First-principles data

AuSn$_2$Sb$_2$ in Aea2 by DFT (PBEsol) → volume 25.4 Å³ per atom
alpha-TiNBr by PBE+D3(BJ) → volume 18.1 Å³ per atom [measured: volume = 18.26 Å³/atom (diffraction)]
RuNiAl2 in P4/mmm by PET-OMat-S (machine-learned potential) → volume 12.9 Å³ per atom
Y$_4$In$_3$Cu in Im-3m by SevenNet-l3i5 (machine-learned potential) → volume 25.8 Å³ per atom
CdHg$_3$Te$_4$ in P-43m by DFT (PBEsol) → volume 34.7 Å³ per atom
wolframite InNbO$_4$ by r2SCAN meta-GGA → volume 12.1 Å³ per atom [measured: volume = 11.96 Å³/atom (diffraction)]
ZrPtSi2 in Pmn21 by PET-OMat-S (machine-learned potential) → volume 15.9 Å³ per atom
scheelite-type BaWO4 in I41/a by PET-MAD-S 1.6 (machine-learned potential) → volume 16.8 Å³ per atom